DFT-HSE06 run on ordered K₀.₄Na₀.₆Br (No. 139), on the lattice of K2Na3Cl5 finished: calculated electronic band gap = 5.83 eV
DFT-PBE run on In3Sc3B2N8 (P3m1), on the lattice of In3Ga3B2N8 finished: mean NN distance = 1.870 Å, avg. NN distance at the Sc site (4 neighbors) = 2.017 Å
PBE+D3(BJ) run on niobium tungsten molybdenum sulfide NbWMo₂S₈ (No. 8), +1.2% uniaxial strain along [010] finished: V/N = 17.5 Å³ per atom
DFT-PBE run on ordered Cs₁.₅Rb₁.₅OBr (No. 69), -1.5% biaxial strain in the (001) plane finished: V/N = 36.9 Å³ per atom
rigid-ion Morse (force field) run on GeZrO4 (P21/m), +1% uniaxial strain along [010] (remark: doubtful: it relaxed to a cell whose proportions differ from the given one's by over 8%) finished: V/N = 11.9 Å³ per atom [experiment: unstrained GeZrO4 (I41/a): volume 10.41 Å³/atom (diffraction)]
PET-OMat-S (machine-learned potential) run on ferroelectric lithium tantalate (No. 161), -4.5% biaxial strain in the (0001) plane finished: E_strained − E_unstrained = 33.77 meV atom⁻¹, average in-plane normal stress (+ tensile, − compressive) = -11.81 GPa
DFT-PBEsol run on hafnium molybdenum boride HfMoB₄ (No. 47) finished: V/N = 9.2 Å³ per atom
SevenNet-l3i5 (machine-learned potential) run on Pt-Cu-Al compound PtCuAl₃ (No. 164) finished: V/N = 15.7 Å³ per atom